Within PET-MAD-S 1.6+D3(BJ) (machine-learned potential), K$_2$NaInAs$_2$ [Ibam] is found to have a mean atomic volume of 28.3 Å³/atom. In the lab, it shows a volume of 29.26 Å³/atom (diffraction).
Within PET-OMAD-S (machine-learned potential), SiGe$_7$ [Cm] (at 4 GPa) is found to have a mean atomic volume of 21.2 Å³/atom.
Within PET-MAD-S 1.6 (machine-learned potential), Co$_2$Ni$_2$As$_3$P [Pmm2] (at 5 GPa) is found to have a mean atomic volume of 12.9 Å³/atom.
Within PBEsol, Pt$_3$Cd$_3$Pb$_2$ [Pmm2] is found to have a mean atomic volume of 20.3 Å³/atom.
Within CHGNet 0.3.0 (machine-learned potential), WReO$_6$ [Fm$\bar{3}$m] is found to have a mean atomic volume of 14.1 Å³/atom.
rhombohedral perovskite LaGaO$_3$ was studied in PET-OMAD-S+D3(BJ) (machine-learned potential), where its mean atomic volume equals 11.7 Å³/atom. Measurements on LaGaO3 (R-3c) find a volume of 11.91 Å³/atom (diffraction).
Within PBE+D3(BJ), Cd$_2$HgZnS$_4$ [P3m1] (-1.6% biaxial strain in the (0001) plane) is found to have a mean atomic volume of 23.7 Å³/atom.
Cu$_{12}$AlZnBi$_2$ [P$\bar{6}$m2] (-2.4% uniaxial strain along [11-20]) was studied in PET-MAD-S 1.6 (machine-learned potential), where its mean atomic volume equals 13.9 Å³/atom.